Simulation summary

formula; symmetry; system; method; volume [Å³/atom]; measured
HfMo2N2; Immm; -; HISS+SOC; 12; -
BiCuO8W2; P1; biaxial ε_∥ = +1%, (001) plane; DFT (PBEsol); 13; unstrained BiCuO8W2 (P1): volume 13.12 Å³/atom (diffraction)
AuMgZnZr; F-43m; -; hybrid DFT (HSE06); 18; -
Ta2CuPdAl2; C2/m; -; HSE03; 15; -
Pb3GeSn2; P3m1; -; LAK; 40; -
AgAuPtTi; I-4m2; -; PET-MAD-S 1.6 (machine-learned potential); 16; -
Br3ClGe2La4; Cm; -; rev-vdW-DF2; 33; -
Mg4N6NbTa; C2; -; hybrid DFT (HSE06); 12; -